Calculated properties

CdSiBi2 [I-42d, #122], (110) surface plane, 6.9 Å thin film | GGA-PBE | calculated energy gap: 0.00 eV
ordered Mg0.2Cd0.8Se [Cm, #8] | TPSS | calculated energy gap: 0.95 eV
PbGeO4, (010) slab, ~10 Å thick ({110} of the parent tetragonal lattice) | GGA-PBE (remark: doubtful: the gap is so narrow that the bands may be crossed or inverted) | calculated energy gap: 0.10 eV
rhombohedral bismuth(III) selenide [R-3m, #166], free-standing 2D crystal, 3 layers thick | PBE0@PBE | calculated energy gap: 1.17 eV [experiment: Bi2Se3 (tetradymite-type layered, R-3m): optical gap 0.82 eV (few layers, film, 2 layers, optical absorption)]
ordered GaP0.5As0.5 [P3m1, #156], (11-20) surface plane, 5.9 Å thin film | HSE06@PBE | calculated energy gap: 1.52 eV [experiment: bulk GaP0.5As0.5 (alloy, F-43m): band gap 2.0 eV (300 K)]
ordered Mg0.5Zn0.5O [P3m1, #156], (11-20) surface plane, 9.8 Å thin film | HSE06@PBE | calculated energy gap: 3.86 eV [experiment: Mg0.5Zn0.5O (alloy, P63mc): band gap 4.5 eV (film)]
9R-zinc sulphide, (11-20) surface plane, 5.6 Å thin film | HSE06+D3(BJ) | calculated energy gap: 3.89 eV [experiment: bulk ZnS (phase not stated): band gap 3.54 eV (bulk)]
chalcopyrite silver indium telluride | HSE06@PBE | calculated energy gap: 0.88 eV [experiment: band gap 1.03 eV]
InGa2As3 [Imm2], (100) surface, 8.1 Å film | HSE06@PBE | calculated energy gap: 1.63 eV
alpha-lithium gallium oxide, (11-20) surface plane, 7.3 Å thin film | HSE06@PBE | calculated energy gap: 4.11 eV [experiment: bulk LiGaO2 (orthorhombic, Pna21): band gap 5.6 eV]
TiZrHfSiO8 [I-4m2, #119] | HSE | calculated energy gap: 5.21 eV
ordered Al0.75Ga0.25H3 [R-3m, #166] | r²SCAN | calculated energy gap: 2.59 eV
SnBaS2, (010) slab, around 12 Å in thickness | HSE06@PBE | calculated energy gap: 2.43 eV
ordered Ga0.25In0.75As [R3m, #160], (11-20) surface plane, 6.5 Å thin film | GGA-PBE | calculated energy gap: 0.52 eV [experiment: bulk Ga0.25In0.75As (alloy, F-43m): band gap 0.57 eV (13 K, photoluminescence)]
Zn2Cd2TeSe3 [R3m, #160] | r²SCAN | calculated energy gap: 0.38 eV
SnMg4SiO8 [F-43m, #216] | r²SCAN | calculated energy gap: 3.89 eV